[revTPSS] ZrSeTe in P3m1, no. 156, neutral Se-on-Zr antisite, periodic cell with 27 atoms: mean density of states in a window of roughly ±0.4 eV centred on E_F = 0.222 states/eV per atom
[DFT (PBEsol)] BiSbI2Br4, two-dimensional crystal: formation energy from the elements = -0.76 eV per atom
[DFT-LDA] Ta2W2Mo3 in C2/m, no. 12: mean density of states in a window of roughly ±0.2 eV centred on E_F = 0.451 states/eV per atom
[DFT (PBEsol)] InAl3As4 in Cm, (010) surface, 6.1 Å film: calculated band gap E_g = 0.93 eV
[PBE+D3(BJ)] Bi2ScSbSe2Te4 in Pm, no. 6, two-dimensional crystal, number of layers: 2 (remark: doubtful): ionisation energy = 5.21 eV
[MACE-MPA-0 (machine-learned potential)] Sc3AlInN5 in Imm2, no. 44: formation energy from the elements = -1.30 eV per atom
[DFT-LDA] Rb2Al2As2O7 in Imm2, no. 44: calculated largest energy gap near the Fermi level = 3.452 eV, calculated gap between the highest occupied and lowest unoccupied levels = 3.452 eV
[MACE-MPA-0 (machine-learned potential)] scheelite lanthanum niobate: formation energy from the elements = -3.28 eV per atom
[PET-OMAD-S (machine-learned potential)] In2TaVO8 in Amm2, no. 38: atomic volume = 14.2 A^3/atom
[WC] (110)-oriented titanium nitride surface, t_film = 7.5 Å: mean density of states in a window of roughly ±0.2 eV centred on E_F = 0.496 states/eV per atom
[PBE+D3(BJ)] BiSbI6 in P312, sheet, 2 layers: E_vac − E_CBM = 3.99 eV
[DFT (PBEsol)] alpha-cristobalite GeO2 in P41212: static dielectric constant = 5.7; vs observed: GeO2 (P42/mnm): static permittivity 14.5 (single crystal, in the basal plane, infrared reflectance)
[r²SCAN+rVV10] Ga8Se5S3 in P3m1, no. 156, neutral native Ga interstitial, periodic cell with 48 atoms: calculated largest energy gap near the Fermi level = 1.324 eV, calculated gap between the highest occupied and lowest unoccupied levels = 0.000 eV
[B3PW91] CuAgAl2S2Se2 in P1, no. 1: calculated band gap E_g = 2.53 eV
[DFT (PBEsol)] CuZnSe2 in R3m, no. 160: formation energy from the elements = -0.36 eV per atom
[optB88-vdW] tetragonal iron(II) telluride, two-dimensional crystal, number of layers: 3: workfunction = 4.37 eV; vs observed: FeTe (P4/nmm): work function 4.43 eV (film, 10 layers, (001) face, UPS)